Computed values

Ba-Pt-In compound BaPtIn₃ (I4mm, tetragonal) | DFT-HSE06 | average DOS within approximately ±0.2 eV of the Fermi level 0.415 states/eV per atom
Zr-Ag-Al compound ZrAgAl (P6̄m2, hexagonal), -0.75% uniaxial strain along [0001] | DFT-PBEsol | min. optical phonon freq. at Γ (imag. as negative) 108.4 1/cm
pyrite-type SiO2 (Pa-3), at 6 GPa | non-SCC DFTB (tight binding) | min. optical phonon freq. at Γ (imag. as negative) 378.9 1/cm
wurtzite-stannite Cu2CdGeS4 (Pmn21) | DFT-r2SCAN | volume 19.8 Å³/atom [measured: volume 19.85 Å³/atom (diffraction)]
aluminum rhodium fluoride AlRhF₆ (R3̄, rhombohedral), +1.5% uniaxial strain along [1-100] | B3PW91 | theoretical lowest direct bandgap 4.495 eV
Mg3Mn2HgTe6 (P3m1) | mTASK (remark: not the ground state) | maximum spin magnetic moment on a single atom 4.635 Bohr magnetons
potassium rubidium thallium oxide KRbTl₂O₂ (Cm, monoclinic), -1.6% biaxial strain in the (010) plane | DFT-r2SCAN | cell parameter a 13.15 Å | b 3.688 Å | c-axis lattice parameter 6.235 Å | crystal density 6.483 g/cm³ | average nearest-neighbor distance ⟨d_NN⟩ 2.461 Å | shortest bond length from Rb to its first coordination sphere 2.789 Å
Li2Al2Se3Te (C2) | r2SCANh+SOC | theoretical energy gap 3.53 eV